Computed values

BiInSe₃ (#40)
functional: G0W0 with spin-orbit coupling
computed band gap: 1.60 eV
measured: BiInSe3 (alloy, R-3m): band gap 0.85 eV (film, optical)

Li₂MgF₄ (#91)
functional: hybrid DFT (HSE06)
computed band gap: 10.12 eV